Benchmark for Mg3ReH7 (P63/mmc)

Lattice constant c
- calculated, GGA-PBEsol: 10.6 Å
- experiment: 10.594 Å (X-ray powder diffraction)

Lattice constant a
- calculated, GGA-PBEsol: 4.786 Å
- experiment: 4.862 Å (X-ray powder diffraction)